Calculated properties

In the lab, Fe3Pt (Pm-3m) shows a volume of 12.97 Å³/atom (diffraction). We ran DFT (PBE) on L12-ordered Fe$_{3}$Pt and found that its cell volume per atom is 13.0 Å³ per atom.

We ran DFT (PBE) on YCuS$_{2}$ (R$\bar{3}$m) and found that its total magnetic moment per atom is 0.00 μB/atom.

When SnI$_{2}$ (Pnma) is calculated with r2SCAN+rVV10, the inter-chain binding energy per unit length is 220 meV/Å.

We ran r2SCAN+U on KMnCl2F2 (P4/mmm) and found that its largest local moment is 3.55 Bohr magnetons, its magnetisation μ$_{0M}$ is 0.38 T, its unsigned degree of spin polarisation at E$_{F}$ is 100 % and its magnetic energy difference ΔE = E$_{other}$ − E$_{FM}$ (lowest-energy other order) is 10 meV per magnetic atom.

We ran PBE+U on La$_{3}$Mn$_{2}$Fe$_{3}$O$_{12}$ (R3) and found that its cell volume per atom is 11.9 Å³ per atom.

We ran DFT (PBE) on ordered LiGa$_{0.5}$Al$_{0.5}$S$_{2}$ (I$\bar{4}$) and found that its density ρ is 2.44 g/cm³, its energy relative to competing phases is 2 meV per atom and its atomisation energy per atom is 3.85 eV atom⁻¹.

When Hf$_{3}$As$_{2}$S$_{4}$ (P$\bar{3}$m1) is calculated with r2SCAN+rVV10, the formation energy is -1.37 eV atom⁻¹.

When Cs$_{2}$AgMnCl$_{6}$ (Fm$\bar{3}$m) is calculated with r2SCAN+rVV10, the largest local moment is 3.93 Bohr magnetons, the magnetisation μ$_{0M}$ is 0.18 T, the unsigned degree of spin polarisation at E$_{F}$ is 100 % and the magnetic energy difference ΔE = E$_{other}$ − E$_{FM}$ (lowest-energy other order) is 69.9 meV per magnetic atom.

We ran r2SCAN+rVV10 on Rb$_{2}$AgGaI$_{6}$ (P2$_{1}$/c) and found that its density ρ is 4.97 g/cm³, its energy relative to competing phases is 83 meV per atom and its atomisation energy per atom is 2.57 eV atom⁻¹.

When AgAlSiO$_{4}$ (R$\bar{3}$m) is calculated with HSE06 hybrid DFT, the theoretical E$_{gap}$ is 3.83 eV.

When OsReO$_{6}$ (P4/mmm) is calculated with r2SCAN meta-GGA, the theoretical E$_{gap}$ is 0.00 eV.

When La$_{2}$Bi (I4/mmm) is calculated with HSE06 hybrid DFT, the theoretical E$_{gap}$ is 0.00 eV.

We ran PBEsol+DMFT at 600 K with U = 7 eV, paramagnetic on FeTe (I$\bar{4}$m2) (u: 7.0, double counting: following, kelvin: 600) and found that its theoretical paramagnetic-phase band gap from dynamical mean-field theory is 1.6 eV, its largest persistent on-site moment along one axis in the paramagnetic DMFT solution is 3.8 Bohr magnetons and its largest instantaneous local magnetic moment along one axis from DMFT is 3.82 Bohr magnetons.

We ran r2SCAN meta-GGA on Cs3AuPb5 (P63/mmc) and found that its total magnetic moment per atom is 0.00 μB/atom.

We ran r2SCAN+rVV10 on AgSnSbSe3 (P3m1) and found that its density ρ is 6.56 g/cm³, its energy relative to competing phases is 31 meV per atom and its atomisation energy per atom is 3.21 eV atom⁻¹.

We ran r2SCAN meta-GGA on Ca3HgN (Cmcm) (element: F) and found that its average binding energy of interstitial F is 6.03 eV atom⁻¹, its volumetric swelling on fluorine uptake is 4.1 %, its fluorine uptake in atoms per formula unit is 0.5, its energy above the convex hull of competing phases when fully loaded with fluorine is 103 meV per atom and its avg. E$_{bind}$ of F inserted into the host is 6.03 eV.